[SevenNet-l3i5 (machine-learned potential)] B2 MgPd: shear modulus (Hill average) = 12.24 GPa, Young's modulus (Hill average) = 35.25 GPa, elastic constant C11 = 98.56 GPa, elastic constant C12 = 96.83 GPa, elastic constant C44 = 36.76 GPa, Poisson's ratio (Hill average) = 0.440
[PET-OMat-S (machine-learned potential)] cadmium manganese zinc sulfide CdMnZnS3 (#44) (remark: not the ground state): shear modulus (Hill average) = 20.78 GPa, Young's modulus (Hill average) = 55.86 GPa
[PET-OMat-S (machine-learned potential)] TaAl (Cmmm) (remark: doubtful: it relaxed to a cell whose proportions differ from the given one's by over 8%): shear modulus (Hill average) = 51.38 GPa, Young's modulus (Hill average) = 138.6 GPa, Poisson's ratio (Hill average) = 0.348, longitudinal speed of sound in a polycrystal = 4.638 km/s, transverse speed of sound in a polycrystal = 2.236 km/s, elastic Debye temperature = 292.2 K
[GFN1-xTB (tight binding)] wurtzite SiGe (P63mc): shear modulus (Hill average) = 37.86 GPa, Young's modulus (Hill average) = 97.34 GPa, energy relative to the P3m1 structure = 13.85 meV/atom
[MACE-MPA-0 (machine-learned potential)] double perovskite Ba2AgO6I: shear modulus (Hill average) = 31.03 GPa, Young's modulus (Hill average) = 80.59 GPa, elastic constant C11 = 105.8 GPa, elastic constant C12 = 47.13 GPa, elastic constant C44 = 32.20 GPa, Poisson's ratio (Hill average) = 0.299
[PET-OMat-S (machine-learned potential)] InGa3N3Sb (#25): shear modulus (Hill average) = 53.01 GPa, Young's modulus (Hill average) = 135.0 GPa, Poisson's ratio (Hill average) = 0.274, longitudinal speed of sound in a polycrystal = 5.186 km/s, transverse speed of sound in a polycrystal = 2.895 km/s, elastic Debye temperature = 380.8 K
[rev-vdW-DF2] zinc blende InN: shear modulus (Hill average) = 48.98 GPa, Young's modulus (Hill average) = 129.7 GPa, energy relative to the wurtzite structure = 8.70 meV/atom, Poisson's ratio (Hill average) = 0.324, Vickers hardness (empirical estimate) = 7.396 GPa, longitudinal speed of sound in a polycrystal = 5.339 km/s; vs experiment: InN (P63mc): Vickers hardness 11.2 GPa
[SevenNet-0+D3(BJ) (machine-learned potential)] TiSiO4 (#166): shear modulus (Hill average) = 28.42 GPa, Young's modulus (Hill average) = 78.73 GPa, elastic constant C11 = 149.4 GPa, elastic constant C12 = 84.34 GPa, elastic constant C13 = 90.45 GPa, elastic constant C33 = 217.0 GPa
[DFT (PBEsol)] silver gold nitride AgAu2N (#123): shear modulus (Hill average) = 26.19 GPa, Young's modulus (Hill average) = 72.67 GPa, elastic constant C11 = 224.2 GPa, elastic constant C12 = 90.43 GPa, elastic constant C13 = 51.07 GPa, elastic constant C33 = 159.5 GPa
[MACE-MPA-0 (machine-learned potential)] ordered Mg0.75Cd0.25O (#12): shear modulus (Hill average) = 80.46 GPa, Young's modulus (Hill average) = 202.1 GPa
[SevenNet-l3i5 (machine-learned potential)] lutetium sulfide LuS (#225), cell parameters taken from YS: shear modulus (Hill average) = 24.95 GPa, Young's modulus (Hill average) = 66.70 GPa, elastic constant C11 = 129.0 GPa, elastic constant C12 = 37.74 GPa, elastic constant C44 = 16.25 GPa, Poisson's ratio (Hill average) = 0.337
[PET-OMat-S (machine-learned potential)] ordered Hg0.25Mg0.75S0.5Te0.5 (#156): shear modulus (Hill average) = 12.92 GPa, Young's modulus (Hill average) = 34.98 GPa, elastic constant C11 = 57.68 GPa, elastic constant C12 = 32.72 GPa, elastic constant C13 = 27.63 GPa, elastic constant C33 = 67.72 GPa
[SevenNet-0 (machine-learned potential)] KLaHf2O6 (P4/mmm): shear modulus (Hill average) = 87.63 GPa, Young's modulus (Hill average) = 224.1 GPa, elastic constant C11 = 306.8 GPa, elastic constant C12 = 78.63 GPa, elastic constant C13 = 102.4 GPa, elastic constant C33 = 340.8 GPa
[DFT (PBE)] platinum arsenide PtAs2 (#15): shear modulus (Hill average) = 47.80 GPa, Young's modulus (Hill average) = 121.4 GPa, Poisson's ratio (Hill average) = 0.270, longitudinal speed of sound in a polycrystal = 4.061 km/s, transverse speed of sound in a polycrystal = 2.281 km/s
[PET-MAD-S 1.6 (machine-learned potential)] InB3Al2N6 (Cm): shear modulus (Hill average) = 111.7 GPa, Young's modulus (Hill average) = 283.4 GPa, Poisson's ratio (Hill average) = 0.268, longitudinal speed of sound in a polycrystal = 8.991 km/s, transverse speed of sound in a polycrystal = 5.059 km/s, elastic Debye temperature = 804.4 K
[PET-OMAD-S (machine-learned potential)] HfMoN (Pmn21): shear modulus (Hill average) = 112.2 GPa, Young's modulus (Hill average) = 289.9 GPa
[PET-OMat-S (machine-learned potential)] GeSc2Te4 (#66): shear modulus (Hill average) = 27.18 GPa, Young's modulus (Hill average) = 68.14 GPa, highest zone-centre vibration of the computed cell = 242.3 cm⁻¹, energy relative to the I-4m2 order = 7.360 meV/atom
[rev-vdW-DF2] ordered Ta0.5Nb0.5P (#44): shear modulus (Hill average) = 114.5 GPa, Young's modulus (Hill average) = 288.2 GPa
[MACE-MPA-0 (machine-learned potential)] ordered Sn0.25Ge0.5Si0.25O2 (#47): shear modulus (Hill average) = 121.7 GPa, Young's modulus (Hill average) = 306.2 GPa, highest zone-centre vibration of the computed cell = 830.5 cm⁻¹, energy relative to the Imm2 order = 11.71 meV/atom, Poisson's ratio (Hill average) = 0.258, longitudinal speed of sound in a polycrystal = 8.014 km/s
[r2SCAN meta-GGA] ordered PbS0.5Se0.5 (#12): shear modulus (Hill average) = 30.44 GPa, Young's modulus (Hill average) = 76.97 GPa, Poisson's ratio (Hill average) = 0.264, longitudinal speed of sound in a polycrystal = 3.496 km/s, transverse speed of sound in a polycrystal = 1.978 km/s
[SevenNet-0 (machine-learned potential)] ordered Mg0.4Zn0.6O (#119): shear modulus (Hill average) = 40.70 GPa, Young's modulus (Hill average) = 109.9 GPa, elastic constant C11 = 196.8 GPa, elastic constant C12 = 61.16 GPa, elastic constant C13 = 109.5 GPa, elastic constant C33 = 144.5 GPa
[PET-OMAD-S (machine-learned potential)] GaBSb2 (P3m1): shear modulus (Hill average) = 35.93 GPa, Young's modulus (Hill average) = 91.70 GPa, elastic constant C11 = 115.1 GPa, elastic constant C12 = 43.08 GPa, elastic constant C13 = 34.82 GPa, elastic constant C33 = 163.0 GPa
[MACE-MPA-0 (machine-learned potential)] Pd3Ru3GeSi2 (#174): shear modulus (Hill average) = 61.60 GPa, Young's modulus (Hill average) = 166.4 GPa, elastic constant C11 = 284.4 GPa, elastic constant C12 = 155.3 GPa, elastic constant C13 = 168.3 GPa, elastic constant C33 = 181.5 GPa
[MACE-MPA-0 (machine-learned potential)] MgCdSn2O6 (R3): shear modulus (Hill average) = 56.49 GPa, Young's modulus (Hill average) = 148.6 GPa, elastic constant C11 = 258.5 GPa, elastic constant C12 = 120.7 GPa, elastic constant C13 = 75.39 GPa, elastic constant C33 = 181.8 GPa
[SevenNet-0 (machine-learned potential)] Cr5PtNi4 intermetallic (#123): shear modulus (Hill average) = 70.91 GPa, Young's modulus (Hill average) = 193.9 GPa, elastic constant C11 = 389.6 GPa, elastic constant C12 = 118.5 GPa, elastic constant C13 = 210.1 GPa, elastic constant C33 = 345.8 GPa
[PET-OMat-S (machine-learned potential)] aluminum vanadium arsenide Al3V3As8 (#146): shear modulus (Hill average) = 12.32 GPa, Young's modulus (Hill average) = 34.11 GPa, elastic constant C11 = 66.97 GPa, elastic constant C12 = 41.36 GPa, elastic constant C13 = 40.72 GPa, elastic constant C33 = 63.37 GPa
[PET-MAD-S 1.6 (machine-learned potential)] yttrium scandium indium nitride YSc2InN4 (#10): shear modulus (Hill average) = 120.6 GPa, Young's modulus (Hill average) = 294.7 GPa, Poisson's ratio (Hill average) = 0.222, longitudinal speed of sound in a polycrystal = 7.624 km/s, transverse speed of sound in a polycrystal = 4.559 km/s, elastic Debye temperature = 647.0 K
[DFT (PBE)] half-Heusler ScNiSb (F-43m): shear modulus (Hill average) = 65.90 GPa, Young's modulus (Hill average) = 163.0 GPa, elastic constant C11 = 194.2 GPa, elastic constant C12 = 57.77 GPa, elastic constant C44 = 64.41 GPa
[DFT (PBE)] cubic SrTiO3 (#221): shear modulus (Hill average) = 108.8 GPa, Young's modulus (Hill average) = 268.5 GPa, elastic constant C11 = 312.1 GPa, elastic constant C12 = 96.85 GPa, elastic constant C44 = 109.5 GPa; vs experiment: shear modulus 116.8 GPa, Young's modulus 285 GPa, C11 318.1 GPa (single crystal, 293 K, ultrasonic), C12 102.5 GPa (cubic, single crystal), C44 123 GPa (cubic, single crystal)
[SevenNet-0 (machine-learned potential)] Rb2IBr (P4/mmm): shear modulus (Hill average) = 5.47 GPa, Young's modulus (Hill average) = 14.34 GPa, elastic constant C11 = 27.25 GPa, elastic constant C12 = 5.36 GPa, elastic constant C13 = 5.55 GPa, elastic constant C33 = 26.33 GPa
[SevenNet-l3i5 (machine-learned potential)] titanium niobium silicide TiNbSi4 (#22): shear modulus (Hill average) = 69.17 GPa, Young's modulus (Hill average) = 181.4 GPa
[DFT (PBEsol)] rock-salt CaS (Fm-3m): shear modulus (Hill average) = 42.12 GPa, Young's modulus (Hill average) = 103.0 GPa, elastic constant C11 = 139.1 GPa, elastic constant C12 = 23.16 GPa, elastic constant C44 = 33.95 GPa